Formula	Symmetry	System	Theory	Remark	Result	lab value
Ni₂C	Pbcn	-	r²SCAN	-	magnetic moment per atom 0.0 Bohr magnetons per atom	-
Nd₂ZrVO₆	P2₁/c	(111) surface plane	r²SCAN	-	specific surface energy 1.4 J m⁻²	-
Al4O5	P-1	-	r²SCAN	-	formation enthalpy -3.0 eV atom⁻¹	-
luzonite-type Ga₃AlAs₄	-	-	r²SCAN	-	formation enthalpy -0.5 eV atom⁻¹	-
La3Au5Si2	P21/c	-	r²SCAN	-	mass per unit volume 10.49 g/cm³; energy above the convex hull of competing phases 19 meV atom⁻¹; E_coh 4.68 eV atom⁻¹; DOS at the Fermi level 0.53 per eV per atom	-
BaSnSb2S6	P21/m	-	r2SCAN+rVV10	-	magnetic moment per atom 0.0 Bohr magnetons per atom	-
Zr₃Mn₃GaSn₄	P6₃/mmc	-	r²SCAN	-	cell volume per atom 19 Å³ per atom	-
TiRu₃B₂	Pm	-	r²SCAN	the magnetic order is undecided	largest atomic magnetic moment 1.29 μB; absolute value of the spin polarization at EF 8 %; ferromagnetic stabilization energy relative to the lowest competing magnetic order 3 meV per magnetic atom	-
As2O3	Cc	-	evGW0	-	calculated band gap Eg 6.6 eV	As2O3 (phase not stated): band gap = 4.0 eV (approximate value)
Y₄RuPt₆Ge₆	Im3̄m	-	r²SCAN	-	magnetic moment per atom 0.0 Bohr magnetons per atom	-
Cu₃(PO₄)₂	P2₁/c	-	a study of an altermagnet's splitting in HSE06 (with r2SCAN's k-mesh correction)	from a coarse k-mesh	mean AM spin splitting at the HSE06 level 0.015 eV	-
TaSe2	P-3m1	no spin	r2SCAN+rVV10	-	cell volume per atom 22 Å³ per atom	TaSe2 (P63/mmc): volume = 21.67 Å³/atom (diffraction)